When Mg2CdZnTe4 [Cm, monoclinic] (-0.5% strain applied along the [001] axis) is calculated with evGW0@r2SCAN, the calculated band gap is 2.79 eV. When CoNi2Zn [P4/mmm, tetragonal] is calculated with HSE06, the density of electronic states g(E) within roughly 0.2 eV on either side of the Fermi level is 0.389 states/eV per atom, the spin polarization near E_F is -56.96 % and the largest local spin magnetic moment μ_spin is 2.017 μB. We ran HSE06 on Ti8AgPdZn2 [I4/mmm, tetragonal] and found that its density of electronic states g(E) within roughly 0.4 eV on either side of the Fermi level is 0.430 states/eV per atom. When Si5CSn4 [R3m, rhombohedral] (under an applied pressure of 6 GPa) is calculated with LDA, the density of electronic states g(E) within roughly 0.2 eV on either side of the Fermi level is 0.095 states/eV per atom. We ran r2SCAN on SiSn [I-4, tetragonal] (under biaxial strain of -1.6% in the (001) plane) and found that its directionally averaged hole effective mass (harmonic mean) is 0.129 m₀, its total energy per atom referenced to zero strain is 5.097 meV/atom and its direction-averaged in-plane stress σ_ip (positive for tension) is -1.931 GPa. When ZrPt4Se8Te2 [P3m1, trigonal] is calculated with rVV10 (remark: without LO-TO splitting), the highest phonon wavenumber at q = 0 (without LO–TO splitting) is 231 cm⁻¹. When MoCu [Pmma, orthorhombic] is calculated with SCAN, the calculated band gap is 0.00 eV. When Ba2MnWO6 (barium manganese tungstate) [Fm-3m, cubic] (under an applied pressure of 10 GPa) is calculated with r2SCAN, the average volume per atom is 13.0 Å³ per atom. We ran r2SCAN-L on TiMoReTe6 [P3m1, trigonal] (remark: doubtful) and found that its density of electronic states g(E) within roughly 0.2 eV on either side of the Fermi level is 0.399 states/eV per atom. Measurements on C10H6B2F4N4 (C2/m) at ambient pressure find a volume of 11.02 Å³/atom (295 K, diffraction). When C10H6B2F4N4 [C2/m, monoclinic] (under an applied pressure of 4 GPa) is calculated with rVV10, the average volume per atom is 8.9 Å³ per atom. When C8H9NSe [P-1, triclinic] (under biaxial strain of +1.5% in the (001) plane) is calculated with rVV10, the longest N bond length in the first coordination shell is 1.040 Å and the lattice strain perpendicular to the (001) planes is -2.627 %. When Cd2AlBiO6 [R3, rhombohedral] is calculated with r2SCAN, the directionally averaged hole effective mass (harmonic mean) is 2.068 m₀.